Computed values

Experimentally, unstrained BaCu2O2 (I41/amd) has a = 5.722, c = 10.064 Å (diffraction). Calculations on BaCu2O2 [I41/amd] (+3% uniaxial strain along [001]) with hybrid DFT (HSE06) yield an a of 5.674 angstrom, a lattice parameter c of 10.37 angstrom, a theoretical density of 5.900 g cm⁻³, a ⟨dNN⟩ of 2.019 angstrom, a min. Cu–1NN distance of 1.848 angstrom and a longest center-to-vertex distance in the Cu coordination polyhedron of 1.848 angstrom. Calculations on trigonal zinc fluorozirconate (ZnZrF₆) [P-31c] (in the unit cell of ZnTiF₆) with HSE06+BSE yield a binding energy of the lowest Q = 0 exciton of 1.991 eV, a lowest optically allowed excitonic transition energy of 6.381 eV and a BSE refractive index at 589 nm of 1.607. With EAM (force field), we obtain for Mg3WPd12 [P4/mmm] a lowest optical-branch frequency at the BZ center (negative for an imaginary mode) of 40.25 cm^-1. Calculations on triclinic C₁₄H₁₄N₄O₄ [P-1] (+4.5% equibiaxial strain in (100)) with rVV10 yield a computed bandgap of 1.70 eV. With GFN1-xTB (tight binding), we obtain for monoclinic Pb₃SnTe₄ [C2/m] (biaxially strained by +1% in the (001) plane, cell otherwise fixed) a strain energy of 4.680 meV atom⁻¹ and an average in-plane stress (σxx + σyy)/2 (tensile > 0) of 2.544 GPa. With hybrid DFT (HSE06), we obtain for cubic Br₆CaGe [Fm-3m] a theoretical density of 3.163 g cm⁻³, a ⟨dNN⟩ of 2.528 angstrom, an a of 10.75 angstrom and a mean bond length between the Ca site and its 6 nearest neighbours of 2.903 angstrom. With HSE03, we obtain for monoclinic Ba₂H₃N₃Sr₄ [C2/m] (+1.5% equibiaxial strain in (010)) (remark: doubtful) a hole effective mass mh* harmonically averaged over directions of 1.880 m0. With hybrid DFT (HSE06), we obtain for trigonal F₆GeLiRb [P312] a computed lowest direct bandgap of 8.707 eV. When Al2Ru (Fddd) is measured, the band gap is 0.3 eV (polycrystal, 95% dense, Arrhenius fit of resistivity above 500 K). Calculations on TiSi2-type Al₂Ru with AM05 (remark: doubtful: the gap is so narrow that the bands may be crossed or inverted) yield a computed bandgap of 0.06 eV. In experiments on unstrained LaAlO3 (perovskite, R-3c), the band gap is 5.6 eV. Calculations on rhombohedral perovskite lanthanum aluminium oxide (+1% equibiaxial strain in (10-10)) with CAM-B3LYP yield a computed bandgap of 8.62 eV. With DFT (r2SCAN), we obtain for orthorhombic Al₆Co₅Pt [Cmmm] a density of states within about 0.4 eV of the Fermi energy of 0.378 states/eV per atom, a spin polarization near the Fermi level of 39.03 % and a maximum site-projected spin moment of 0.735 Bohr magnetons. Calculations on orthorhombic Ga₂MgN₄Sn [Pmm2] with DFT (r2SCAN) yield a G_VRH of 82.39 GPa, an isotropic Young's modulus in the Voigt–Reuss–Hill (VRH) scheme of 210.7 GPa, a VRH Poisson's ratio of 0.279, a longitudinal sound velocity vl (polycrystalline) of 6.961 km/s and a transverse wave speed cT in a polycrystalline solid of 3.857 km/s. With WC, we obtain for Cr3Ge [P63/mmc] a density of states within about 0.2 eV of the Fermi energy of 0.946 states/eV per atom. With HISS, we obtain for tetragonal ordered IrPdSb₀.₅As₀.₅ [P4mm] a V/N of 16.6 A^3/atom. Calculations on cubic SbTeY₂ [Fd-3m] with DFT-PBEsol yield a formation energy from the elements of -1.33 eV per atom. With DFT-PBEsol, we obtain for hexagonal NaTe [P6₃/mmc] (at a pressure of 0.5 GPa) a density of states within about 0.4 eV of the Fermi energy of 0.404 states/eV per atom, a G_VRH of 10.01 GPa, an isotropic Young's modulus in the Voigt–Reuss–Hill (VRH) scheme of 26.70 GPa and a VRH Poisson's ratio of 0.334.